First-principles data

SevenNet-l3i5 (machine-learned potential) run on fcc calcium metal in Fm-3m finished: longitudinal acoustic velocity (polycrystalline average) = 3.973 km s⁻¹, polycrystalline transverse sound velocity = 2.137 km s⁻¹, Debye characteristic temperature from elastic data = 203.9 K; vs measured: longitudinal speed of sound = 4180 m/s, or 4.18 km/s (fcc (A1), 348 K), transverse speed of sound = 2210 m/s (fcc (A1), 348 K), Debye temperature = 230 K (fcc, 298 K, calorimetric)
r2SCAN+SOC run on Mo2SBr2 in Cmcm, neutral interstitial molybdenum (Mo(i)), 30-atom supercell, elemental reference states (remark: doubtful: it includes the strain energy of another functional's geometry) finished: formation energy E_f = 3.64 eV
HSE06@PBE run on B3 aluminium arsenide, antimony on the arsenic site (SbAs), substitution level 1/16 finished: calculated max. energy gap near E_F = 1.954 eV, calculated energy of the lowest unoccupied state relative to the highest occupied state = 1.954 eV; vs measured: undoped AlAs (F-43m): band gap = 2.16 eV (298 K)
PBE run on CdSiNSb (11-20) in P3m1, slab thickness = 3.9 Å finished: surface energy = 0.28 J m⁻²
PBE run on ordered Sc0.75In0.25N (010) in C2/m, slab thickness = 4.9 Å finished: nearest-neighbor distance averaged over all atoms = 2.188 angstrom, film thickness (nucleus to nucleus) = 3.395 angstrom, minimum interatomic distance = 2.091 angstrom
PBEsol run on ordered Sn0.2Si0.8C in I-4, neutral silicon vacancy (VSi), periodic cell with 30 atoms finished: calculated max. energy gap near E_F = 0.559 eV, calculated energy of the lowest unoccupied state relative to the highest occupied state = 0.025 eV
WC run on L10 AuCu (110) in P4/mmm, slab thickness = 8.0 Å (remark: doubtful: it includes the strain energy of another functional's geometry) finished: surface energy = 1.40 J m⁻²
PBE run on beta-gallium sesquiselenide in Cc, germanium on the gallium site (GeGa) (site 2 of 2), substitution level 1/12 (remark: doubtful: the moment doesn't fit the electron count, so bands are partly filled on this k-mesh) finished: total spin magnetic moment of the cell = 0.662 μ_B, largest single-site spin moment (m_max) = 0.079 μ_B
LDA run on ordered Cd0.25Mg0.75O in Amm2 finished: orientationally averaged effective hole mass (harmonic average) = 1.177 m_e, highest zone-center phonon frequency of the computed cell = 605.9 cm-1
PBEsol run on KCu3O2 in R-3m (remark: doubtful) finished: average ε_∞ = 5.229
LDA run on InBP2 in R3m, neutral In vacancy, 28-atom cell finished: mean outward relaxation of the nearest neighbours around the defect = -0.406 angstrom, largest displacement magnitude among host-lattice atoms = 0.595 angstrom
PBEsol run on ZnSiS3 in Cc (remark: without LO-TO splitting) finished: highest optical phonon frequency at Γ = 597 cm-1
r2SCAN run on As2Se3 (diarsenic triselenide) in C2/m, two-dimensional crystal, 2 ML finished: EA = 4.39 eV
PBE+D3(BJ) run on ordered GaSe0.5S0.5 in P3m1, tellurium on the sulfur site (TeS) (site 1 of 2), substitution level 1/8 finished: lattice parameter a = 3.723 angstrom, c-axis length = 15.81 angstrom, avg. dopant–NN distance (3 neighbors) = 2.625 angstrom, relative variation of the volume per atom = 2.679 %
PBEsol run on ordered In0.25Ga0.75P in R3m finished: calculated max. energy gap near E_F = 1.010 eV, calculated energy of the lowest unoccupied state relative to the highest occupied state = 1.010 eV
LDA run on theta-aluminum(III) oxide in C2/m finished: heat of formation = -3.38 eV/atom; vs measured: Al2O3 (hexagonal, R-3c): formation enthalpy = -1675 kJ/mol, or -3.472 eV/atom (298.15 K)
PBEsol run on NbRu3Al2 (010) in Cmmm, slab thickness = 12.7 Å finished: work function φ = 4.72 eV
PW91 run on Al4Hf2C5 in R-3m, neutral carbon vacancy (VC) (next to 3 Al and 3 Hf), periodic cell with 33 atoms finished: N(E) within ~0.4 eV of E_F = 0.136 states/eV per atom
PBEsol run on Ti2CSi (100) in Pmn21, slab thickness = 6.0 Å finished: calculated band gap = 0.00 eV
PBE run on ω-titanium (11-20), slab thickness = 9.1 Å finished: work function φ = 4.34 eV; vs measured: Ti (P63/mmc): work function = 4.14 eV (mean of literature values, contact potential)
r2SCAN run on W3Mo2Ru in Amm2 finished: mean Ru–neighbor distance (8 nearest neighbors) = 2.743 angstrom
SevenNet-0+D3(BJ) (machine-learned potential) run on GaBSb2 in P-4m2, neutral gallium antisite on the boron site (GaB), 64-atom supercell, elemental reference states finished: formation energy E_f = -0.68 eV
PBE run on ordered SnSe0.5Te0.5 in R-3m, indium on the tin site (InSn), substitution level 1/14 finished: calculated energy of the lowest unoccupied state relative to the highest occupied state = 0.000 eV
EAM (force field) run on NiAg2Al5 in Pmm2 (remark: doubtful: it relaxed to a cell whose proportions differ from the given one's by over 8%) finished: min. optical phonon freq. at Γ (imag. as negative) = 45.33 cm-1
PET-OMat-S (machine-learned potential) run on Ga2AlN3 (010) in Imm2, slab thickness = 14.2 Å finished: surface energy = 1.75 J m⁻²
PBEsol run on CuAu-ordered Ga2AsP in P-4m2 finished: calculated density = 4.776 g/cm³, nearest-neighbor distance averaged over all atoms = 2.387 angstrom, mean As–neighbor distance (4 nearest neighbors) = 2.431 angstrom, mean P–neighbor distance (4 nearest neighbors) = 2.373 angstrom
HSE06 run on TiS3 (titanium trisulphide), two-dimensional crystal finished: ionization potential = 5.83 eV
PBEsol run on LaB6 (lanthanum hexaboride) in Pm-3m, (110)-oriented surface, slab thickness = 5.8 Å finished: work function φ = 4.96 eV; vs measured: work function = 2.84 eV (single crystal, (110) face, 300 K, field-emission retarding potential)
PBE run on In2Ga4PAs5 in Pmm2, neutral arsenic vacancy (VAs) (site 1 of 3), periodic cell with 24 atoms (remark: doubtful) finished: total spin magnetic moment of the cell = 0.262 μ_B, largest single-site spin moment (m_max) = 0.022 μ_B
PBE+D3(BJ) run on ordered Ge0.125Sn0.875 in P-43m, neutral tin vacancy (VSn) (next to 4 Sn), in the tin-rich limit, using a cell of 32 atoms (remark: doubtful) finished: formation energy E_f = 1.48 eV
PBE+D3 run on ordered Ge0.5Si0.5O2 (010) in Cmmm, slab thickness = 9.2 Å finished: ionization potential = 7.48 eV
PBE run on MnPtSb in F-43m, neutral antimony antisite on the manganese site (SbMn), 24-atom supercell, elemental reference states finished: formation energy E_f = 0.77 eV